Calculated properties

We ran GFN1-xTB (tight binding) on WS2 (P6_3/mmc, #194) (uniaxial strain ∥ [1-100]: +4.5%) and found that its strain energy is 18.82 meV per atom and its uniaxial stress (+ tensile, − compressive) is 7.530 GPa. When 2H-MoTe2 (P63/mmc) (-0.75% biaxial strain in the (0001) plane) is calculated with rev-vdW-DF2, the length of lattice vector a is 3.508 Å, the c is 14.12 Å, the D_calc is 7.752 g/cm^3, the average nearest-neighbour interatomic distance is 2.727 Å, the distance from molybdenum to the closest atom in its first coordination shell is 2.727 Å and the longest Mo–X distance (X = first-shell neighbor) is 2.727 Å. As measured, unstrained MoTe2 (2H (α), P63/mmc) has a density of 7.8 g/cm³. As measured, unstrained MoTe2 (hexagonal, P63/mmc) has a = 3.52, c = 13.97 Å. We ran SevenNet-0 (machine-learned potential) on NbTaN2 (P-6, #174) and found that its atomic volume is 12 Å3/atom. When NbScSr2O6 (P4/mmm, #123) is calculated with SevenNet-l3i5+D3(BJ) (machine-learned potential) (remark: without LO-TO splitting), the highest Γ-point phonon frequency is 777 cm^-1. We ran HSE06@PBE on a sheet of Mo3SSe5 (remark: doubtful) and found that its E_vac − E_VBM is 5.4 eV. We ran PET-MAD-S 1.6 (machine-learned potential) on Mo3W (P2/m, #10) (+3% equibiaxial strain in (001), other strain components zero) and found that its strain energy is 40.34 meV per atom and its mean in-plane stress σ∥ (positive = tensile) is 13.45 GPa. When Cd3SrF8 (Pm-3m, #221) is calculated with PET-OMat-S (machine-learned potential), the atomic volume is 15 Å3/atom. We ran PBEsol on Co2BiTiO6 (R3, #146) and found that its atomic volume is 11 Å3/atom. We ran LDA on NaSn3 (Pm-3m) (-1.2% uniaxial strain along [001]) (remark: doubtful) and found that its average vF is 7.440 10⁵ m/s. We ran r2SCAN on dyscrasite (Ag3Sb) (Pmm2, #25) (+2% equibiaxial strain in (100), other strain components zero) (remark: doubtful) and found that its average vF is 8.138 10⁵ m/s and its strain energy is 8.056 meV per atom. When HfGeO4 (C2/m, #12) (using the HfTiO4 cell parameters) is calculated with PBE0, the calculated smallest valence-to-conduction band gap at the same k-point is 6.196 eV. When ZnGaAlSe4 (I-4) (at 1 GPa) is calculated with r2SCAN, the softest optical mode frequency at q = 0 (negative if unstable) is 83.21 cm^-1, the mean electronic dielectric constant ε∞ is 6.214, the isotropically averaged refractive index n(λ → ∞) is 2.493 and the linear birefringence (e-ray index minus o-ray index) is 0.027. We ran LDA on rock-salt ZnTe (Fm-3m, #225) and found that its atomic volume is 22 Å3/atom. In experiments on ZnTe (F-43m), the volume is 28.22 Å³/atom (diffraction). When TaCu3Se3S (R3m, #160) (+1.5% equibiaxial strain in (11-20), other strain components zero) is calculated with PET-OMAD-S (machine-learned potential), the strain energy is 2.661 meV per atom and the mean in-plane stress σ∥ (positive = tensile) is 1.272 GPa. We ran r2SCAN on MoTaS2Se2 (P-6m2, #187) and found that its D(E) averaged from about 0.2 eV below to about 0.2 eV above EF is 0.419 states/eV per atom. We ran PBEsol on GaAlN2 (P4/mmm) (+1.6% biaxial strain in the (001) plane) and found that its calculated smallest valence-to-conduction band gap at the same k-point is 1.834 eV. We ran SevenNet-l3i5 (machine-learned potential) on HfSiO4 (Cmmm, #65) (applied [010]–[100] shear of +4.5%) and found that its strain energy is 4.459 meV per atom and its shear stress τ is 3.076 GPa. We ran PBEsol on tetragonal PbTiO3 (P4mm) (-1.6% biaxial strain in the (110) plane) (remark: doubtful) and found that its c is 4.190 Å. In experiments on unstrained PbTiO3 (P4mm), a = 3.904, c = 4.157 Å (295 K, experimental ambient value quoted from Joseph et al.). When delta-WN is calculated with PBE, the D(E) averaged from about 0.2 eV below to about 0.2 eV above EF is 0.517 states/eV per atom and the average vF is 6.994 10⁵ m/s. We ran PET-MAD-S 1.6 (machine-learned potential) on Sn3Zn2HgP6 (P-4m2, #115) ((110) in-plane biaxial strain of +1%) and found that its atomic volume is 24 Å3/atom. When InGaAsBi (R3m, #160) is calculated with PBE, the softest optical mode frequency at q = 0 (negative if unstable) is 35.77 cm^-1. We ran PET-OMat-S+D3(BJ) (machine-learned potential) on CHfSiO6 (P1, #1) ((100) in-plane biaxial strain of +1%) and found that its atomic volume is 12 Å3/atom. We ran PET-OMat-S (machine-learned potential) on Pt2Ni4FeMn (P-4m2, #115) and found that its elastic modulus C44 is 118.2 GPa. We ran PBEsol on NbTaCN (Cm, #8) (uniaxial strain ∥ [010]: -3.6%) and found that its D(E) averaged from about 0.4 eV below to about 0.4 eV above EF is 0.374 states/eV per atom, its strain energy is 23.01 meV per atom and its uniaxial stress (+ tensile, − compressive) is -19.64 GPa.